Computed values

Calculations on TbB$_4$ (space group P4/mbm) with PBE+D3 yield a bulk modulus of 188 GPa. Experimentally, it has a bulk modulus of 176.1 GPa (powder, 295 K, diamond-cell XRD to 10 GPa).

Calculations on galena (PbS) with BEEF-vdW yield a bulk modulus of 50 GPa. When it is measured, the bulk modulus is 58.6 GPa (295 K, Voigt-Reuss-Hill average of measured elastic constants).

With HSEsol, we obtain for tetragonal TlInSe$_2$ (space group I4/mcm) a bulk modulus of 30 GPa.

With revPBE, we obtain for fluorite-type AuGa$_2$ a bulk modulus of 62 GPa.

With HSE06, we obtain for Cs2W3O9(TeO3) (space group P63) a bulk modulus of 51 GPa.

Calculations on rock-salt TiC (space group Fm-3m) with AM05 yield a bulk modulus of 269 GPa. In the lab, it shows a bulk modulus of 242.2 GPa (rock-salt).

Calculations on layered LiCoO2 (space group R-3m) with PBE0, Reuss's bound, as under hydrostatic pressure yield a bulk modulus of 161 GPa. When it is measured, the bulk modulus is 149 GPa (powder, high-pressure X-ray diffraction).

With r2SCAN, Reuss's bound, as under hydrostatic pressure, we obtain for CoBr2 (space group P-3m1) a bulk modulus of 16 GPa. When it is measured, the bulk modulus is 24.9 GPa.

With RPBE, we obtain for BaB6 (space group Pm-3m) a bulk modulus of 137 GPa.

Calculations on MnP-type NiSi with rVV10 yield a bulk modulus of 158 GPa. In the lab, it shows a bulk modulus of 165 GPa (powder, 300 K, synchrotron X-ray diffraction in a diamond anvil cell).

Calculations on LiCaAlF6 (space group P-31c) with HSE06+D3 yield a bulk modulus of 76 GPa.

Calculations on alpha-NbO$_2$ with r2SCAN+D4 yield a bulk modulus of 240 GPa. In experiments on it, the bulk modulus is 235.8 GPa (tetragonal, 298 K, adiabatic, Hill average from single-crystal constants, ultrasonic pulse).